When NbPt2 intermetallic (space group I4/mmm) is calculated with DFT (r2SCAN), the density of states within about 0.2 eV of the Fermi level is 0.434 states/eV per atom, the mean Fermi velocity is 5.063 10⁵ m/s, the Drude plasma energy (mean over directions) is 4.698 eV, the Drude plasma energy (in the basal plane) is 4.633 eV, the Drude plasma energy (along c) is 4.825 eV and the resistivity times mean free path, ρλ (mean over directions) is 13.48 10⁻¹⁶ Ω m².
We ran DFT (r2SCAN) on Cd2HgSSe2 (space group P3m1) and found that its electron effective mass is 0.05 m_e.
When TlPF6 (space group R-3m) (biaxially strained by +1.6% in the (0001) plane, cell otherwise fixed) is calculated with optB88-vdW, the energy relative to the unstrained cell is 1.455 meV/atom and the mean in-plane stress, positive in tension is 1.046 GPa.
We ran optB86b-vdW on VMoPt4 intermetallic (space group Pmmm) (remark: doubtful: it includes the strain energy of another functional's geometry) and found that its formation energy is -0.5 eV/atom.
When Ga3InPSb2As (space group Pmm2) (uniaxial strain ∥ [001]: -1%) is calculated with DFT (LDA), the lowest optical phonon at the zone centre (negative if imaginary) is 52.95 cm⁻¹.
When Fe4PdPt3 (space group C222) is calculated with DFT-PBEsol, the density of states within about 0.4 eV of the Fermi level is 0.941 states/eV per atom, the spin polarisation near the Fermi level is -50.92 %, the shear modulus (Hill average) is 84.19 GPa, the Young's modulus (Hill average) is 224.4 GPa, the highest zone-centre vibration of the computed cell is 229.8 cm⁻¹ and the largest spin moment on one atom is 2.906 μB.
When Mg3ZnSe4 (space group P-43m) is calculated with DFT (r2SCAN), the hole mass (harmonic mean over directions) is 0.488 m_e.
When ZnGa2SnN4 (zinc gallium tin nitride) (space group I-4) is calculated with MACE-MPA-0+D3(BJ) (machine-learned potential), the bulk modulus is 156 GPa.
We ran PET-OMAD-S (machine-learned potential) on La2MgGeO6 (space group R-3) (remark: without LO-TO splitting) and found that its highest zone-center phonon is 682 cm-1.
We ran DFT-PBEsol on Co4PtAl5 intermetallic (space group P4/mmm) and found that its formation energy is -0.7 eV/atom.
We ran CAM-B3LYP on CsLiZnTe2 (cesium lithium zinc telluride) (space group P3m1) and found that its calculated smallest direct gap is 4.063 eV.
When Bi4O7 (space group P-1) (-1.5% biaxial strain in the (100) plane) is calculated with DD-r2SCANH, the calculated band gap is 2.5 eV. Measurements on unstrained Bi4O7 (P-1) find a band gap of 1.89 eV (optical gap quoted from earlier work).
We ran PBEsol on HSE06 bands + SOC on Ga3BP4 (space group P-4m2) and found that its electron mobility at 300 K (mean over directions) is 186.6 cm²/(V s), its electron mobility at 300 K (in the basal plane) is 279.7 cm²/(V s), its electron mobility at 300 K (along c) is 0.501 cm²/(V s), its hole mobility at 300 K (mean over directions) is 491.6 cm²/(V s), its hole mobility at 300 K (in the basal plane) is 491.6 cm²/(V s) and its hole mobility at 300 K (along c) is 491.5 cm²/(V s).
When Zr4CdGa (space group I422) (+1% uniaxial strain along [110]) is calculated with OFR2, the density of states within about 0.2 eV of the Fermi level is 1.086 states/eV per atom.
We ran r2SCAN-L on Ba2WO5 (space group Pnma) (+3% uniaxial strain along [001], other dimensions held) and found that its calculated band gap is 3.0 eV. In experiments on unstrained Ba2WO5 (Pnma), the band gap is 3.9 eV (powder, UV-vis diffuse reflectance).
When Ga2Cu2SeTe3 (space group C2) (biaxially strained by -3.6% in the (001) plane, cell otherwise fixed) is calculated with DD-r2SCANH, the calculated smallest direct gap is 1.476 eV.